Simulation summary

Within HLE17, SrCaB4C4 in I422 is found to have a calculated band gap of 0.74 eV.
A (110)-oriented surface of SnAgPd2 in Fm-3m, no. 225 (slab thickness = 4.5 Å) was studied in GGA-PBEsol, where its density of states within about 0.2 eV of the Fermi level equals 0.446 states/eV per atom.
Within GGA-PBEsol, HgZn2S3 in Fdd2 is found to have a calculated band gap of 0.99 eV.
A (110)-oriented surface of ordered MgSe0.5Te0.5 in P4/mmm, no. 123 (slab thickness = 14.3 Å) was studied in HSE, where its electron affinity equals 3.84 eV.
The (111) surface of Ti3Te in Pm-3m (14.1 Å film) was studied in WC, where its work function equals 3.87 eV.
Within AM05, Sc2Y2La in P4/mbm, no. 127 is found to have a density of states within about 0.2 eV of the Fermi level of 1.577 states/eV per atom.
Within GGA-PBEsol, Ga5Sc4Ca in P4/mmm, no. 123 is found to have a volume of 19.1 Å³/atom.
VMo3S6Se2 in Pm, no. 6 was studied in TPSS, where its density of states within about 0.4 eV of the Fermi level equals 0.323 states/eV per atom.
Within rVV10, a neutral Cl monovacancy (V_Cl) in Al2Te2ClI in Cm, no. 8 (36-atom supercell) is found to have a calculated widest gap near the Fermi level of 0.635 eV and a calculated gap between filled and empty levels of 0.635 eV.
SrZn2P2 in P-3m1 was studied in HSE, where its lattice constant a equals 4.101 Å, its lattice constant c equals 7.111 Å, its density equals 4.494 g/cm³, its mean distance to the nearest neighbour equals 2.586 Å and its shortest distance between two atoms equals 2.466 Å. Experiment gives it a = 4.1 Å (powder, Guinier X-ray diffraction).
Sn substituting for Sb in Ti3Sb in Pm-3n (1 in 8) was studied in PET-MAD-S 1.6 (machine-learned potential), where its substitution energy equals 0.62 eV.
Within GGA-PBEsol, a (11-20)-oriented surface of BiSnAuPd in P3m1, no. 156 (slab thickness = 4.3 Å) is found to have a calculated band gap of 0.00 eV.
A (100)-oriented surface of InPd2Y2 in P4/mbm, no. 127 (slab thickness = 11.5 Å) was studied in r2SCAN+SOC, where its work function equals 3.22 eV.
Within HSE12, a (110)-oriented surface of CoMn3 in P4/mmm, no. 123 (slab thickness = 3.9 Å) is found to have a density of states within about 0.2 eV of the Fermi level of 0.343 states/eV per atom, a spin polarisation near the Fermi level of -35.39 % and a largest spin moment on one atom of 3.978 μB.
Ir-site Pd (Pd_Ir) in pyrite-type iridium oxide (1 out of 16) was studied in LDA, where its density of states within about 0.4 eV of the Fermi level equals 0.611 states/eV per atom.
The (100) surface of Ta3Mo in I4/mmm (6.9 Å film) was studied in r2SCAN+SOC, where its work function equals 4.80 eV.
Ag3Co5 in Cmmm, no. 65 was studied in LDA, where its calculated band gap equals 0.00 eV.
A neutral Pt monovacancy (V_Pt) (site 1 of 3) in Pt5RhY2 in Pbam, no. 55 (pure-element reservoirs, 32-atom supercell) was studied in MACE-MPA-0 (machine-learned potential), where its formation energy equals 1.63 eV.
A neutral Bi monovacancy (V_Bi) in Rh6B2Sn3Bi2 in P-62m, no. 189 (26-atom supercell) was studied in BEEF-vdW, where its density of states within about 0.4 eV of the Fermi level equals 0.401 states/eV per atom.
Within r2SCAN+D3(BJ)-ATM, a (001)-oriented surface of SnRbCl2I in P2_1/m, no. 11 (slab thickness = 8.2 Å) (remark: doubtful: the cell's symmetry or starting geometry may have kept it from a lower structure) is found to have an ionization energy of 5.43 eV.
A (100)-oriented surface of Ga2Ti2Mg in P4/mbm, no. 127 (slab thickness = 6.9 Å) was studied in GGA-PBEsol, where its density of states within about 0.2 eV of the Fermi level equals 1.071 states/eV per atom.
Sn-site W (W_Sn) in pyrite-type tin dioxide (1 out of 8) was studied in vdW-DF2 (remark: doubtful: the moment doesn't fit the electron count, so bands are partly filled on this k-mesh), where its net spin moment of the cell equals 1 μB and its largest spin moment on one atom equals 0.602 μB.
Zr4N3 in Cmmm was studied in WC, where its calculated band gap equals 0.00 eV.
A (11-20)-oriented surface of PuCaO4 in R-3m, no. 166 (slab thickness = 5.8 Å) was studied in GGA-PBEsol (remark: doubtful), where its calculated band gap equals 0.00 eV.